DFT results

| Crystal | Space group | System | Theory | Remark | Result | lab value |
|---|---|---|---|---|---|---|
| ordered Si0.5Ge0.25Sn0.25 | No. 160 | ε_biax = -1.5% in the (10-10) plane | PBE | - | c-axis lattice parameter 20.03 Å; volumetric mass density 4.229 g/cc; mean nearest-neighbour distance 2.455 Å; minimum first-shell distance around Ge 2.397 Å; longest Ge–X distance (X = first-shell neighbor) 2.577 Å; perpendicular strain ε⊥ along the (10-10) normal 0.897 % | - |
| Al2CTe | R3m | -2% uniaxial strain along [1-100] | PBEsol | - | c-axis lattice parameter 20.08 Å; volumetric mass density 4.293 g/cc; mean nearest-neighbour distance 2.133 Å; minimum first-shell distance around Al 1.934 Å; longest Al–X distance (X = first-shell neighbor) 2.101 Å; mean transverse strain ε_trans 0.404 % | - |
| TaNbCN | No. 160 | ε_biax = -2% in the (10-10) plane | PBEsol | - | c-axis lattice parameter 15.07 Å; volumetric mass density 11.79 g/cc; mean nearest-neighbour distance 2.158 Å; minimum first-shell distance around Nb 2.147 Å; longest Nb–X distance (X = first-shell neighbor) 2.278 Å; perpendicular strain ε⊥ along the (10-10) normal 1.465 % | - |
| ordered Ba0.5Sr0.5TaO3 | No. 123 | -0.8% [100] uniaxial strain | PBEsol | - | c-axis lattice parameter 8.118 Å; volumetric mass density 8.554 g/cc; mean nearest-neighbour distance 2.182 Å; minimum first-shell distance around Ta 2.003 Å; longest Ta–X distance (X = first-shell neighbor) 2.056 Å; mean transverse strain ε_trans 0.196 % | - |
| ZnO | No. 194 | - | PBE+D3(BJ) | doubtful | c-axis lattice parameter 6.041 Å | - |
| CuAu-ordered CuInS2 | No. 115 | -1% [100] uniaxial strain | PBEsol | - | c-axis lattice parameter 5.489 Å; volumetric mass density 4.859 g/cc; mean nearest-neighbour distance 2.332 Å; minimum first-shell distance around Cu 2.282 Å; longest Cu–X distance (X = first-shell neighbor) 2.285 Å; mean transverse strain ε_trans 0.332 % | unstrained CuInS2 (chalcopyrite, I-42d): density 4.75 g/cm³; unstrained CuInS2 (P-4m2): a = 3.932, c = 5.498 Å (single crystal, single-crystal X-ray diffraction) |
| SiO2 | I4/mmm | -1% uniaxial strain along [100] | r2SCAN | - | c-axis lattice parameter 5.232 Å; volumetric mass density 1.913 g/cc; mean nearest-neighbour distance 1.603 Å; minimum first-shell distance around Si 1.601 Å; longest Si–X distance (X = first-shell neighbor) 1.610 Å; mean transverse strain ε_trans 0.384 % | unstrained SiO2 (α): density 2.6 g/cm³ |
| Cu3AsSe4 | I-42m | -0.75% biaxial strain in the (100) plane | PBE | - | c-axis lattice parameter 11.11 Å; volumetric mass density 5.458 g/cc; mean nearest-neighbour distance 2.417 Å; minimum first-shell distance around Se 2.402 Å; longest Se–X distance (X = first-shell neighbor) 2.502 Å; perpendicular strain ε⊥ along the (100) normal 0.936 % | unstrained Cu3AsSe4 (I-42m): density 5.61 g/cm³; unstrained Cu3AsSe4 (tetragonal, sphalerite-like, I-42m): a = 5.57, c = 10.957 Å |
| C14 Be2Cr | - | ε_biax = -0.8% in the (10-10) plane | PBE | doubtful | c-axis lattice parameter 6.851 Å; volumetric mass density 4.439 g/cc; mean nearest-neighbour distance 2.192 Å; minimum first-shell distance around Cr 2.446 Å; longest Cr–X distance (X = first-shell neighbor) 2.596 Å; perpendicular strain ε⊥ along the (10-10) normal 0.326 % | unstrained Be2Cr (C14, P63/mmc): a = 4.26, c = 6.96 Å; unstrained Be2Cr (P63/mmc): density 4.34 g/cm³ (X-ray density) |
| ordered In0.8Al0.2P | No. 160 | ε_biax = +2.4% in the (10-10) plane | PBE | - | c-axis lattice parameter 52.06 Å; volumetric mass density 4.087 g/cc; mean nearest-neighbour distance 2.528 Å; minimum first-shell distance around P 2.409 Å; longest P–X distance (X = first-shell neighbor) 2.635 Å; perpendicular strain ε⊥ along the (10-10) normal -1.592 % | - |
| BiRuO3 | No. 161 | ε_biax = -1% in the (11-20) plane | PBEsol | - | c-axis lattice parameter 12.29 Å; volumetric mass density 10.19 g/cc; mean nearest-neighbour distance 2.090 Å; minimum first-shell distance around Bi 2.345 Å; longest Bi–X distance (X = first-shell neighbor) 2.453 Å; perpendicular strain ε⊥ along the (11-20) normal 1.104 % | - |
| Ta2NbN3 | No. 174 | ε_biax = +1% in the (10-10) plane | PBEsol | - | c-axis lattice parameter 2.924 Å; volumetric mass density 12.09 g/cc; mean nearest-neighbour distance 2.076 Å; minimum first-shell distance around Nb 2.172 Å; longest Nb–X distance (X = first-shell neighbor) 2.183 Å; perpendicular strain ε⊥ along the (10-10) normal -0.691 % | - |
| CaMgF4 | No. 123 | ε_biax = -1% in the (100) plane | PBE | - | c-axis lattice parameter 5.264 Å; volumetric mass density 3.229 g/cc; mean nearest-neighbour distance 2.234 Å; minimum first-shell distance around Mg 2.207 Å; longest Mg–X distance (X = first-shell neighbor) 2.234 Å; perpendicular strain ε⊥ along the (100) normal 0.979 % | - |
| RhPtCu6 | P-6m2 | +1% biaxial strain in the (10-10) plane | PBE | - | c-axis lattice parameter 4.316 Å; volumetric mass density 10.86 g/cc; mean nearest-neighbour distance 2.606 Å; minimum first-shell distance around Cu 2.586 Å; longest Cu–X distance (X = first-shell neighbor) 2.743 Å; perpendicular strain ε⊥ along the (10-10) normal -1.268 % | - |
| NaLaTi2O6 | No. 121 | ε_biax = +1.2% in the (100) plane | PBE | - | c-axis lattice parameter 7.970 Å; volumetric mass density 4.909 g/cc; mean nearest-neighbour distance 2.086 Å; minimum first-shell distance around Ti 1.968 Å; longest Ti–X distance (X = first-shell neighbor) 2.000 Å; perpendicular strain ε⊥ along the (100) normal -0.903 % | - |
| Pt2Cu3 | No. 166 | ε_biax = -1% in the (11-20) plane | PBE | - | c-axis lattice parameter 31.97 Å; volumetric mass density 14.31 g/cc; mean nearest-neighbour distance 2.562 Å; minimum first-shell distance around Cu 2.510 Å; longest Cu–X distance (X = first-shell neighbor) 2.727 Å | - |
| SrTiO3 | No. 160 | ε_biax = +2.25% in the (11-20) plane | PBE | - | c-axis lattice parameter 7.014 Å; volumetric mass density 4.776 g/cc | unstrained SrTiO3 (cubic, Pm-3m): density 5.1 g/cm³ (298 K) |
| HfNbN2 | No. 123 | -1% [100] uniaxial strain | PBEsol | - | c-axis lattice parameter 4.444 Å; volumetric mass density 11.43 g/cc; mean nearest-neighbour distance 2.213 Å; minimum first-shell distance around Hf 2.213 Å; longest Hf–X distance (X = first-shell neighbor) 2.222 Å; mean transverse strain ε_trans 0.358 % | - |
| Zn4SnSiO8 | I-4 | -0.5% biaxial strain in the (110) plane | PBEsol | - | c-axis lattice parameter 6.709 Å; volumetric mass density 5.194 g/cc; mean nearest-neighbour distance 1.834 Å; minimum first-shell distance around Zn 1.928 Å; longest Zn–X distance (X = first-shell neighbor) 1.998 Å; perpendicular strain ε⊥ along the (110) normal 0.504 % | - |
| ordered In0.5Al0.5YN2 | No. 115 | -0.5% [100] uniaxial strain | PBE | - | c-axis lattice parameter 8.758 Å; volumetric mass density 5.123 g/cc; mean nearest-neighbour distance 2.134 Å; minimum first-shell distance around Al 1.960 Å; longest Al–X distance (X = first-shell neighbor) 1.967 Å; mean transverse strain ε_trans 0.257 % | - |
| Nb2Ti3N5 | No. 139 | +1% [100] uniaxial strain | r2SCAN | - | c-axis lattice parameter 21.54 Å; volumetric mass density 6.566 g/cc; mean nearest-neighbour distance 2.131 Å; minimum first-shell distance around N 2.083 Å; longest N–X distance (X = first-shell neighbor) 2.180 Å; mean transverse strain ε_trans -0.265 % | - |
| pyrolusite (MnO2) | - | ε_biax = -1% in the (100) plane | PBEsol | - | c-axis lattice parameter 2.818 Å; volumetric mass density 5.295 g/cc; mean nearest-neighbour distance 1.869 Å; minimum first-shell distance around Mn 1.869 Å; longest Mn–X distance (X = first-shell neighbor) 1.885 Å; perpendicular strain ε⊥ along the (100) normal 1.493 % | unstrained MnO2 (pyrolusite, P42/mnm): a = 4.388, c = 2.865 Å (298 K, X-ray diffraction), density 5.06 g/cm³ (single crystal) |
| InBN2 | P-6m2 | - | rev-vdW-DF2 | doubtful | c-axis lattice parameter 5.181 Å | - |
| K2CdSiSe4 | No. 82 | +1.5% [110] uniaxial strain | PBE | - | c-axis lattice parameter 8.811 Å; volumetric mass density 3.563 g/cc; mean nearest-neighbour distance 2.613 Å; minimum first-shell distance around Se 2.303 Å; longest Se–X distance (X = first-shell neighbor) 2.306 Å; mean transverse strain ε_trans -0.789 % | - |